DFT results

CuRh4Sc5 (space group P4/mmm, No. 123) was studied in GGA-PBEsol, where its cell volume per atom equals 16.3 Å³/atom.

CdMgS4SnZn (space group I-4, No. 82) was studied in PET-OMat-S (machine-learned potential), where its cell volume per atom equals 25.5 Å³/atom.

U2CoC2 (space group I4/mmm) was studied in r²SCAN, where its cell volume per atom equals 13.8 Å³/atom.

HfS2Se2W (space group P-3m1, No. 164) was studied in r²SCAN+rVV10, where its cell volume per atom equals 21.4 Å³/atom.

Within GGA-PBEsol, AgGaTe2 (silver gallium ditelluride) (space group I-42d, No. 122) (P = 1 GPa) is found to have a cell volume per atom of 29.2 Å³/atom. In the lab, AgGaTe2 (I-42d) at ambient pressure shows a volume of 29.51 Å³/atom (diffraction).

Within SevenNet-0 (machine-learned potential), Al5HfMn2 (space group I4/mmm, No. 139) is found to have a cell volume per atom of 15.2 Å³/atom.

Within r²SCAN, ordered Ti5Ta0.5Nb0.5 (space group C2/m, No. 12) (+3.6% isotropic strain within the (001) plane) is found to have a cell volume per atom of 17.7 Å³/atom.

Within HSE, TlFeSe2 (space group C2/m) (-2% uniaxial strain along [010]) (remark: not the ground state; doubtful) is found to have a cell volume per atom of 25.9 Å³/atom. When unstrained TlFeSe2 (C2/m) is measured, the volume is 25.75 Å³/atom (diffraction).

ordered Hf0.5Ti0.5WSi2 (space group Pmmm, No. 47) was studied in PET-OMat-S (machine-learned potential), where its cell volume per atom equals 15.3 Å³/atom.

ordered InP0.2Sb0.8 (space group Cmmm, No. 65) was studied in PET-OMAD-S (machine-learned potential), where its cell volume per atom equals 25.9 Å³/atom.

Within BEEF-vdW, AgAl3Ba2Mg4 (space group P-4m2, No. 115) is found to have a cell volume per atom of 27.7 Å³/atom.

ordered Hg0.5Cd0.5Se0.5Te0.5 (space group Fmm2, No. 42) was studied in PET-OMat-S (machine-learned potential), where its cell volume per atom equals 33.4 Å³/atom.

Within GGA-PBEsol, Mn2Ag2AsS6 (space group C2/m) (spins ferromagnetic) is found to have a cell volume per atom of 19.1 Å³/atom.

ordered Ta0.5Nb0.5C (space group Cm, No. 8) was studied in r²SCAN, where its cell volume per atom equals 11.2 Å³/atom.

Within HSE, ZnS (zinc(II) sulfide) (space group I4/m, No. 87) is found to have a cell volume per atom of 23.8 Å³/atom. Experiment gives ZnS (4-layer polytype, P63mc) a volume of 19.81 Å³/atom (diffraction).

Within PET-OMAD-S (machine-learned potential), ordered In0.25Ga0.75Sb0.5As0.5 (space group R3m, No. 160) (P = 8 GPa) is found to have a cell volume per atom of 24.0 Å³/atom.